Computed values

With GGA-PBEsol, we obtain for hexagonal TiNbCo₆ (No. 187) an electrical resistivity at 300 K of 18 micro-ohm cm.

With GGA-PBEsol, we obtain for LaRu2Si2 (I4/mmm) an electrical resistivity at 300 K of 15 micro-ohm cm.

Calculations on rocksalt YS (No. 225) ((001)-plane biaxial strain: +1.6%, cell clamped out of plane) with GGA-PBEsol yield an electrical resistivity at 300 K of 24 micro-ohm cm.

Experimentally, unstrained AuIn2 (Fm-3m) has a resistivity of 8 μΩ cm (295 K, quoted from Jan et al.). With r²SCAN, we obtain for cubic AuIn₂ (No. 225) (-0.5% [001] uniaxial strain) an electrical resistivity at 300 K of 8 micro-ohm cm.

As measured, LaTe (Fm-3m) has a resistivity of 50 μΩ cm (NaCl type). Calculations on rocksalt LaTe with r²SCAN yield an electrical resistivity at 300 K of 31 micro-ohm cm.

When Au (fcc, Fm-3m) at ambient pressure is measured, the resistivity is 2.35 μΩ cm (293 K). Calculations on cubic Au (No. 225) (under 8 GPa) with r²SCAN yield an electrical resistivity at 300 K of 2 micro-ohm cm.

In experiments on HfN (Fm-3m), the resistivity is 33 μΩ cm (rock-salt, bulk, approximate). With GGA-PBEsol, we obtain for rock-salt HfN (Fm-3m) (remark: doubtful) an electrical resistivity at 300 K of 11 micro-ohm cm.

With GGA-PBEsol, we obtain for tetragonal TiMoC (No. 119) (using the VMoC cell parameters) an electrical resistivity at 300 K of 38 micro-ohm cm.

With GGA-PBEsol, we obtain for α-NiS (P63/mmc) an electrical resistivity at 300 K of 41 micro-ohm cm.

Calculations on hexagonal TiW₂N₃ (No. 187) with GGA-PBEsol yield an electrical resistivity at 300 K of 33 micro-ohm cm.

In experiments on Hf (hcp, P63/mmc) at ambient pressure, the resistivity is 33.1 μΩ cm (293 K). Calculations on hcp Hf (under 4 GPa) with GGA-PBEsol yield an electrical resistivity at 300 K of 29 micro-ohm cm.

Experimentally, unstrained PtCu3 (ordered L1_2, Pm-3m) has a resistivity of 2.7 μΩ cm (298 K, phonon part only, residual resistivity subtracted). With GGA-PBEsol, we obtain for cubic PtCu₃ (No. 221) ((111)-plane biaxial strain: +1.5%, cell clamped out of plane) (remark: doubtful) an electrical resistivity at 300 K of 4 micro-ohm cm.

As measured, TiN (Fm-3m) has a resistivity of 22 μΩ cm (NaCl type). Calculations on osbornite (TiN) with r²SCAN yield an electrical resistivity at 300 K of 17 micro-ohm cm.

Experimentally, unstrained Ti2AlN (211 MAX phase, P63/mmc) has a resistivity of 34.3 μΩ cm (300 K, sample b, residual resistivity ratio 2.8). With GGA-PBEsol, we obtain for hexagonal Ti₂AlN (No. 194) ((0001)-plane biaxial strain: +1%, cell clamped out of plane) (remark: doubtful) an electrical resistivity at 300 K of 19 micro-ohm cm.

Measurements on unstrained ScS (Fm-3m) find a resistivity of 20 μΩ cm (300 K). Calculations on rocksalt ScS (+2.4% [001] uniaxial strain) with GGA-PBEsol (remark: doubtful) yield an electrical resistivity at 300 K of 37 micro-ohm cm.

Calculations on TaWC (P3m1) (on the lattice of TaNbC) with GGA-PBEsol yield an electrical resistivity at 300 K of 13 micro-ohm cm.

Experiment gives Ca (Fm-3m) a resistivity of 3.42 μΩ cm (under normal conditions). Calculations on fcc Ca with r²SCAN yield an electrical resistivity at 300 K of 6 micro-ohm cm.

With r²SCAN, we obtain for rhombohedral TaVC₂ (No. 160) an electrical resistivity at 300 K of 27 micro-ohm cm.

With GGA-PBEsol, we obtain for hexagonal TaNbCo₆ (No. 187) an electrical resistivity at 300 K of 12 micro-ohm cm.

Calculations on hexagonal BaAu₂ (No. 191) ((101̄0)-plane biaxial strain: +1%, cell clamped out of plane) with GGA-PBEsol yield an electrical resistivity at 300 K of 19 micro-ohm cm.

With r²SCAN, we obtain for rocksalt YAs (No. 225) ((001) in-plane biaxial strain of -3%) (remark: doubtful) an electrical resistivity at 300 K of 25 micro-ohm cm.

Experiment gives VB2 (P6/mmm) at ambient pressure a resistivity of 16 μΩ cm. Calculations on AlB2-type VB2 (P6/mmm) (at 5 GPa) with GGA-PBEsol yield an electrical resistivity at 300 K of 7 micro-ohm cm.

Calculations on trigonal LaAl₂Ge₂ (No. 164) (-2% [0001] uniaxial strain) with GGA-PBEsol yield an electrical resistivity at 300 K of 21 micro-ohm cm.

Experiment gives unstrained NbB2 (P6/mmm) a resistivity of 12 μΩ cm (298 K, probably sintered sample). Calculations on AlB2-type NbB₂ (No. 191) ((112̄0) in-plane biaxial strain of +2%) with GGA-PBEsol yield an electrical resistivity at 300 K of 10 micro-ohm cm.